Task: estimate the revPBE result for the monoclinic ZnSiO3 (100) surface [C2/m] (5.0 Å film).
Answer: computed smallest valence-to-conduction band gap at the same k-point 2.153 eV

As measured, ZnMgO2 (alloy, P63mc) has a band gap of 4.5 eV (film).
Task: estimate the PBE+D3 result for the tetragonal ZnMgO2 (110) surface [P4/mmm] (8.5 Å film).
Answer: computed smallest valence-to-conduction band gap at the same k-point 2.745 eV

Q: What does HSE06@PBE give for the trigonal SrGeMoO6 (11-20) surface [P312] (10.3 Å film)?
A: The computed smallest valence-to-conduction band gap at the same k-point is 4.144 eV.

Task: estimate the DFT-PBEsol result for the rhombohedral LuKS2 (11-20) surface [R-3m] (4.0 Å film).
Answer: computed smallest valence-to-conduction band gap at the same k-point 2.882 eV

Task: estimate the DFT-HSE06 result for K2HCl [R-3m].
Answer: computed smallest valence-to-conduction band gap at the same k-point 5.228 eV

Q: What does DFT-HSE06 give for an atomically thin sheet of monoclinic AlInS3 [Cm] (3 layers)?
A: The computed smallest valence-to-conduction band gap at the same k-point is 2.509 eV.

In the lab, bulk KO3Cl (P21/m) shows a band gap of 8.0 eV (reflection and photoemission yield spectra).
Task: estimate the HSE06@PBE result for the (010) surface of monoclinic KO3Cl [P21/m] (14.0 Å film).
Answer: computed smallest valence-to-conduction band gap at the same k-point 6.958 eV

Task: estimate the PBE0@PBE result for an atomically thin sheet of hexagonal WO2 [P63/mmc] (4 layers).
Answer: computed smallest valence-to-conduction band gap at the same k-point 2.994 eV

Measurements on AlGa3N4 (alloy, P63mc) find a band gap of 3.95 eV (film, 106 nm, 300 K, spectroscopic ellipsometry).
Q: What does HSE06@PBE give for monoclinic AlGa3N4 [Cm]?
A: The computed smallest valence-to-conduction band gap at the same k-point is 3.993 eV.

Q: What does HSE06@PBE give for a (110) film of Y2Si2O7 (about 11 Å thick, with S for the outermost O)?
A: The computed smallest valence-to-conduction band gap at the same k-point is 5.656 eV.

Task: estimate the DFT-r2SCAN result for the (11-20) surface of ScInO3 [R3c] (10.8 Å film).
Answer: computed smallest valence-to-conduction band gap at the same k-point 2.546 eV

Task: estimate the HSE06+D3(BJ) result for the (11-20) surface of AgGaSbCl [R3m] (6.5 Å film).
Answer: computed smallest valence-to-conduction band gap at the same k-point 1.833 eV

When bulk InS (Pnnm) is measured, the smallest direct gap is 2.45 eV (single crystal, 290 K, electroreflectance).
Q: What does PBEsol+D3(BJ) give for an atomically thin sheet of hexagonal InS [P63/mmc] (3 layers)?
A: The computed smallest valence-to-conduction band gap at the same k-point is 1.151 eV.

Task: estimate the HSE06@PBE result for the orthorhombic SrH2 (001) surface (18.0 Å film).
Answer: computed smallest valence-to-conduction band gap at the same k-point 4.011 eV

When GeO2 (P42/mnm) is measured, the band gap is 4.68 eV (rutile, 10 K, optical absorption).
Task: estimate the HSE03 result for rutile GeO2 [P42/mnm].
Answer: computed smallest valence-to-conduction band gap at the same k-point 3.238 eV

As measured, MoWS4 (alloy, P63/mmc) has a smallest direct gap of 1.92 eV (80 K, reflectance).
Q: What does r2SCAN+rVV10 give for monoclinic MoWS4 [Cm]?
A: The computed smallest valence-to-conduction band gap at the same k-point is 1.723 eV.

Measurements on MgGeN2 (Pna21) find a band gap of 4.28 eV (film, optical transmittance).
Q: What does DFT (LDA) give for the rhombohedral MgGeN2 (11-20) surface [R3m] (6.4 Å film)?
A: The computed smallest valence-to-conduction band gap at the same k-point is 0.966 eV.

Q: What does DFT (LDA) give for a sheet of HfSeS [P3m1] (3 layers)?
A: The computed smallest valence-to-conduction band gap at the same k-point is 1.325 eV.

As measured, bulk Ga2O3 (β, C2/m) has a smallest direct gap of 4.9 eV (ARPES).
Task: estimate the GLLB-SC result for the β-Ga2O3 (100) surface [C2/m] (17.7 Å film).
Answer: computed smallest valence-to-conduction band gap at the same k-point 4.859 eV

Experimentally, bulk MgSiO3 (enstatite, Pbca) has a band gap of 8.8 eV (300 K, normal-incidence specular reflectance).
Task: estimate the DFT (LDA) result for the (001) surface plane of high-temperature clinoenstatite (MgSiO3) (4.9 Å film).
Answer: computed smallest valence-to-conduction band gap at the same k-point 3.376 eV

As measured, InTe (P63/mmc) has a band gap of 1.8 eV (film, 2 layers, scanning tunnelling spectroscopy).
Task: estimate the HSE06@PBE result for a sheet of InTe [P63/mmc] (2 layers).
Answer: computed smallest valence-to-conduction band gap at the same k-point 1.625 eV

Task: estimate the HSE06@PBE result for the orthorhombic GaAl2P2As (010) surface [Imm2] (17.6 Å film).
Answer: computed smallest valence-to-conduction band gap at the same k-point 2.260 eV

Task: estimate the DFT-r2SCAN result for the rhombohedral CuAuLi4Sb2 (11-20) surface [R3m] (11.3 Å film).
Answer: computed smallest valence-to-conduction band gap at the same k-point 0.324 eV

In the lab, bulk Sb2SeTe2 (alloy, R-3m) shows a band gap of 0.42 eV (98 K, FTIR).
Q: What does DFT-HSE06 give for a sheet of Sb2SeTe2 [R3m] (2 layers)?
A: The computed smallest valence-to-conduction band gap at the same k-point is 0.662 eV.

Measurements on bulk CdCl2 (R-3m) find a band gap of 6.4 eV (single crystal, near-normal-incidence reflectance).
Q: What does LDA (VWN) give for an atomically thin sheet of rhombohedral CdCl2 [R-3m] (3 layers)?
A: The computed smallest valence-to-conduction band gap at the same k-point is 3.349 eV.

Q: What does DFT-PBE give for the rhombohedral ZnCdS2 (11-20) surface [R3m] (7.9 Å film)?
A: The computed smallest valence-to-conduction band gap at the same k-point is 2.010 eV.

Q: What does HSE06@PBE give for a sheet of LiOH [P4/nmm] (3 layers)?
A: The computed smallest valence-to-conduction band gap at the same k-point is 5.528 eV.

In experiments on bulk Si (BC8, Ia-3), the band gap is 0.03 eV (direct).
Q: What does DFT-HSE06 give for the cubic Si (110) surface [Ia-3] (14.1 Å film, hydrogen-capped)?
A: The computed smallest valence-to-conduction band gap at the same k-point is 0.411 eV.

Experimentally, AlP (F-43m) has a smallest direct gap of 3.56 eV (300 K).
Q: What does SCAN give for zinc-blende AlP [F-43m]?
A: The computed smallest valence-to-conduction band gap at the same k-point is 3.930 eV.

Task: estimate the DFT-HSE06 result for an atomically thin sheet of Ge4H (with Br for the outermost H).
Answer: computed smallest valence-to-conduction band gap at the same k-point 0.679 eV

Q: What does PBE0 give for monoclinic Al2ScInO6 [P21/c]?
A: The computed smallest valence-to-conduction band gap at the same k-point is 4.202 eV.

Q: What does HSEsol give for rhombohedral SnSi3 [R3m]?
A: The computed smallest valence-to-conduction band gap at the same k-point is 0.822 eV.